DFT results

We ran PBE+U on K2NiVF7 (Imma) and found that its atomic volume is 15.1 Å³/atom.

We ran LDA on beta-MgPd3 (Pm-3m) and found that its atomic volume is 14.5 Å³/atom.

We ran PBEsol on Fe2P-type Pt2Ge (P-62m) (+0.75% uniaxial strain along [1-100]) and found that its atomic volume is 15.2 Å³/atom.

We ran r2SCAN on orthorhombic Na₃ScAs₂ (No. 65) and found that its atomic volume is 29.8 Å³/atom.

We ran SevenNet-l3i5 (machine-learned potential) on InGaSe3 (R-3c) and found that its atomic volume is 25.1 Å³/atom.

In the lab, unstrained SiC (R3m) shows a volume of 10.35 Å³/atom (diffraction). When SiC (P3m1) (+1.5% biaxial strain in the (0001) plane) is calculated with PBEsol, the atomic volume is 10.6 Å³/atom.

When tetragonal PbSrTi₂O₆ (No. 123) (at 5 GPa) is calculated with revTPSS, the atomic volume is 11.9 Å³/atom.

We ran rev-vdW-DF2 on tetragonal MgSnS₂ (No. 99) (remark: doubtful) and found that its atomic volume is 24.5 Å³/atom.